Computed values

Compound	Space group	Case	Functional	Remark	Average volume per atom [A^3/atom]	measured
hexagonal GaBN2	No. 187	pressure: 2 GPa	PET-MAD-S 1.6+D3(BJ) (machine-learned potential)	-	11.7	-
L21 TiFe2Ga	-	-	r²SCAN	doubtful	13.2	volume 12.54 Å³/atom (diffraction)
trigonal GaAl2N2As	No. 156	+1.5% equibiaxial strain in (10-10)	N12	-	13.6	-
triclinic C24H18N6	No. 2	-1.2% equibiaxial strain in (010)	rVV10	-	9.6	unstrained C24H18N6 (P-1): volume 10.20 Å³/atom (298 K, diffraction)
orthorhombic In3Al2As3Sb2	No. 44	-	mBEEF	-	28.6	-
bixbyite In2O3	Ia-3	-1.5% biaxial strain in the (111) plane	r²SCAN	-	13.0	unstrained In2O3 (Ia-3): volume 12.94 Å³/atom (diffraction)
trigonal ZrNb5C4	No. 156	-	MS1	-	13.7	-
monoclinic BaPt2BiSb	No. 11	-	PBEsol	-	24.6	-
La5AgS8	I-4	-	PBEsol	-	22.5	-
rhombohedral tellurium	No. 148	pressure: 0.5 GPa	LDA	-	31.6	Te (P3121) at ambient pressure: volume 34.00 Å³/atom (diffraction)
tetragonal MgBeZn2Se4	No. 121	-	rMS-RPBEl	-	22.7	-
YNiSb	F-43m	-	WC	-	20.6	volume 20.96 Å³/atom (diffraction)
MgCu2In2S5	Cm	-	PET-OMat-S (machine-learned potential)	-	22.2	-
C10H12N2O8S2	P-1	-	HSE06+D3	-	10.3	volume 10.53 Å³/atom (diffraction)
hexagonal Li4Pd2GaAl	No. 187	-	r²SCAN	-	15.8	-
Sn4Pb	P-3m1	-	MACE-MPA-0 (machine-learned potential)	-	28.5	-